Q: What does r2SCAN+rVV10 give for triclinic iridium ditelluride?
A: The E_f is -0.31 eV per atom.

In experiments on LaPd3B (Pm-3m), the volume is 15.13 Å³/atom (diffraction).
Task: estimate the r2SCAN result for LaPd3B in Pm-3m.
Answer: atomic volume 16.9 Å³ per atom